{"compound": "21R-SiC", "method": "SevenNet-l3i5 (machine-learned potential)", "average volume per atom [A^3/atom]": 10, "measured": "SiC (P3m1): volume = 10.35 Å³/atom (diffraction)"}
{"compound": "CdSnSSe", "space_group": "Amm2, no. 38", "system": "at 6 GPa", "method": "r²SCAN", "average volume per atom [A^3/atom]": 22}
{"compound": "MgCu2Se2", "space_group": "P-4m2, no. 115", "system": "+1% uniaxial strain along [100]", "method": "PET-MAD-S 1.6 (machine-learned potential)", "average volume per atom [A^3/atom]": 20}
{"compound": "MgGeN2", "space_group": "P3m1, no. 156", "method": "r²SCAN", "average volume per atom [A^3/atom]": 12}
{"compound": "Ga2PAs", "space_group": "Pmn21, no. 31", "method": "r²SCAN", "average volume per atom [A^3/atom]": 21}
{"compound": "RbLiAu2", "space_group": "P4/mmm, no. 123", "system": "at 4 GPa", "method": "PET-MAD-S 1.6 (machine-learned potential)", "average volume per atom [A^3/atom]": 21}
{"compound": "hcp Hf", "system": "-1% uniaxial strain along [11-20]", "method": "GGA-PBE", "average volume per atom [A^3/atom]": 22, "measured": "unstrained Hf (P63/mmc): volume = 22.35 Å³/atom (diffraction)"}
{"compound": "Pb3SnS4", "space_group": "P4/mmm, no. 123", "system": "+0.8% biaxial strain in the (110) plane", "method": "GGA-PBEsol", "average volume per atom [A^3/atom]": 26}